Simulation summary

Be₈BaAs₂P₄(0 0 1) surface (space group I-4m2, No. 119); r²SCAN+rVV10; specific surface energy 0.81 J/m²
W₄Ta₃B₂(1 1 0) surface (space group Cmmm, No. 65); DFT (r2SCAN); work function φ 3.98 eV
Sm4Al2O9 (space group P21/c); DFT (r2SCAN); mass density 6.11 g/cc; energy relative to the most stable decomposition products 22 meV/atom
Re₂WV₅Th₃Lu₅B₃₂ (space group Pm, No. 6); DFT (r2SCAN); formation enthalpy -0.71 eV atom⁻¹
Be₂AgCu₃ (space group Imm2, No. 44), spin-orbit: if heavy; linear response in r²SCAN; electron-phonon coupling parameter λel-ph 0.35
RuCr₂B₁₂ (space group Pnnm, No. 58); DFT (r2SCAN); maximum atomic magnetic moment μ_max 0.59 μ_B; net magnetization 0.00 T; abs(P(EF)) 0.00 %; ferromagnetic stabilization energy relative to the lowest competing magnetic order -20 meV per magnetic atom
Pd₃TiSc (space group I4mm, No. 107); r²SCAN, from the Fermi surface; average plasma frequency 3.84 eV
Sc₂LaBaTlSe₂S₄ (space group Cc, No. 9), temperature: 300; Boltzmann equation in PET-MAD, on a structure that the potential relaxed and DFT didn't; MLIP-BTE ⟨κ_lat⟩ at 300 K 0.63 W/(m·K); BTE-calculated κ_latt in the direction of easiest heat flow at 300 K (ML interatomic potential) 0.89 W/(m·K); phonon thermal conductivity κph in the direction where it is lowest, from the Boltzmann equation with an ML potential at 300 K 0.42 W/(m·K); κL,max/κL,min at 300 K (MLIP, BTE) 2.15; average lattice thermal conductivity without isotope scattering at 300 K from the Boltzmann transport equation with a machine-learned interatomic potential 0.63 W/(m·K); average phonon linewidth-to-frequency ratio at 300 K from the Boltzmann transport equation with a machine-learned interatomic potential 3.65 %
Nb2V3Ge (space group P63/mmc); DFT (r2SCAN); mass density 7.60 g/cc; energy relative to the most stable decomposition products 21 meV/atom; cohesive energy (E_coh) 5.41 eV atom⁻¹; total DOS at the Fermi energy 0.95 per eV per atom
RbMoSbO6 (space group Ima2); hybrid DFT (HSE06); computed energy gap 3.91 eV
Na2ZnSnO4 (space group I-4); r²SCAN+rVV10; V/N 13.7 Å3/atom
ZnHgMg₂Te₄ (space group I-4, No. 82); r²SCAN+rVV10; V/N 32.3 Å3/atom
GaBP₂ (space group I-42d, No. 122); DFT (r2SCAN); shear modulus 95 GPa; elastic modulus 227 GPa
TaGdO₃ (space group Amm2, No. 38); hybrid DFT (HSE06); computed energy gap 2.39 eV
yttrium orthoaluminate (YAlO₃) (space group P6₃cm, No. 185); DFT (r2SCAN); V/N 11.7 Å3/atom; vs lab value: YAlO3 (P63/mmc): volume = 12.34 Å³/atom (diffraction)
IrAl₂O₆ (space group P4₂/mnm, No. 136); DFT (r2SCAN); C* 12; CIELAB L* 74; CIELAB a* -7; yellowness (b*) 10; total solar absorptance of a smooth, flat surface 62 %; T_vis (daylight, 10 nm thick film) 40 %
MgK₂P (space group P4/nmm, No. 129); DFT (r2SCAN); V/N 36.6 Å3/atom
Mg₃K₆As₄S₁₃ (space group R3c, No. 161), temperature: 300; DFT (r2SCAN); lattice thermal conductivity along the most conductive direction at 300 K (BTE, r2SCAN) 0.49 W/(m·K); directionally averaged lattice thermal conductivity κl at 300 K for a monoisotopic composition (Peierls–Boltzmann equation, r2SCAN) 0.45 W/(m·K); 4ph scattering rate Γ_4ph normalised by the total rate for heat-carrying modes at 300 K (BTE with r2SCAN force constants) 16.9 %; thermal-conductivity-weighted median phonon mean free path at 300 K from r2SCAN BTE calculations 20.4 nm; lattice thermal conductivity κa at 300 K from r2SCAN BTE calculations 0.43 W/(m·K); κL along b at 300 K (r2SCAN, phonon BTE) 0.43 W/(m·K)
MgSb₂(0 1 3) surface (space group Immm, No. 71); r²SCAN+rVV10; specific surface energy 0.52 J/m²
SnIrHf (space group P-62c, No. 190); DFT (r2SCAN); shear modulus 81 GPa; elastic modulus 210 GPa
Rh₂NiY₃ (space group Cmcm, No. 63); DFT (r2SCAN); ρ(300 K) for 8 nm × 8 nm wire (r2SCAN, SOC-corrected where applicable) 43.3 micro-ohm cm; Drude relaxation time at 300 K (r2SCAN, with any spin-orbit correction) 15.3 fs; ρph(77 K) from Ziman's formula (r2SCAN, with any SOC correction) 5.61 micro-ohm cm; unscreened plasma frequency (r2SCAN, spin-orbit corrected where applicable) 3.33 eV; r2SCAN phonon-limited temperature coefficient of resistivity α at 300 K with any correction for spin-orbit coupling 0.348 % per K; resistivity along the most resistive direction divided by that along the least resistive (r²SCAN, any spin-orbit correction included) 1.42
Sn₂TeSe(0 1 0) surface (space group P2₁/c, No. 14); r²SCAN+rVV10; specific surface energy 0.25 J/m²
PdRh₃La₂Ge₄(1 0 3) surface (space group P-4m2, No. 115); DFT (r2SCAN); specific surface energy 1.07 J/m²
Ag₃Br (space group I4/mmm, No. 139); rev-vdW-DF2; net spin moment 0.00 μ_B/atom
ULu₂O₆(4 2 -1) surface (space group C2/c, No. 15); DFT (r2SCAN); ionization energy 6.27 eV
platinum(II) oxide (PtO) (space group P4₂/mmc, No. 131); r²SCAN, with independent particles; k_film(248 nm) 1.61; index of refraction of the film at 248 nm 1.38
As₂TeS₂ (space group P2₁/c, No. 14); at 0 K, the Pockels tensor; maximum rij^S 0.00 pm/V; maximum clamped electro-optic figure of merit n³r/ε (ε along the field) 0.00 pm/V; maximum clamped electro-optic figure of merit n³r 0.00 pm/V
Si₂CS₂ (space group I-4m2, No. 119); r²SCAN+D4; formation enthalpy -0.48 eV atom⁻¹
Nb₄MgLi₂O₈ (space group P2/m, No. 10); DFT (r2SCAN); shear modulus 110 GPa; elastic modulus 272 GPa
Ni₃CuO₄ (space group Cmmm, No. 65); r²SCAN+U; mass density 6.79 g/cc; energy relative to the most stable decomposition products 48 meV/atom
Sc₂Y₂Te₃Se₂S₂ (space group P-1, No. 2), temperature: 600, bands: hse06, carriers: holes, doping: 19; AMSET without the carriers' screening of phonons (r²SCAN's bands fitted to HSE06's, with spin-orbit coupling); intrinsic hole–polar-phonon scattering rate at 600 K 77.1 per ps; thermoelectric power from AMSET for 10¹⁹ holes/cm³ at 600 K 339 uV/K
GaZn₂PN₄(1 0 1) surface (space group I-4, No. 82); DFT (r2SCAN) (remark: may be polar); specific surface energy 2.32 J/m²